First-principles data

1. La7TcBr12 (space group R-3): r2SCAN+rVV10 formation energy from the elements -1.87 eV per atom
2. cesium radium chromium fluoride (CsRa2Cr2F11) (space group I4/mmm, no. 139): r2SCAN+U formation energy from the elements -3.53 eV per atom
3. Y2Au2Sn3 intermetallic (space group Cmcm, no. 63): r2SCAN formation energy from the elements -0.64 eV per atom
4. CaO (space group Cmcm): r2SCAN formation energy from the elements -3.12 eV per atom; vs measured: CaO (Fm-3m): formation enthalpy = -635 kJ/mol (298 K, Kubaschewski thermochemical tables)
5. iron nickel germanide (Fe2Ni8Ge) (space group C2/m, no. 12): r2SCAN formation energy from the elements -0.11 eV per atom
6. cerium nickel germanide (CeNiGe2) (space group Cmcm, no. 63): r2SCAN formation energy from the elements -0.78 eV per atom
7. In (space group P4132, no. 213): r2SCAN formation energy from the elements 0.02 eV per atom
8. Hf2Rh2Al intermetallic (space group Immm, no. 71): r2SCAN formation energy from the elements -0.85 eV per atom
9. Rb2GeOSe2 (space group P-1, no. 2): r2SCAN+rVV10 formation energy from the elements -1.37 eV per atom
10. Tl3ScAs2O8 (space group P-3m1, no. 164): r2SCAN formation energy from the elements -1.71 eV per atom
11. CsAcSe2O6 (space group C2/c, no. 15): r2SCAN formation energy from the elements -1.93 eV per atom
12. C2H4N6O4 (space group P-1, no. 2): r2SCAN+rVV10 formation energy from the elements -0.13 eV per atom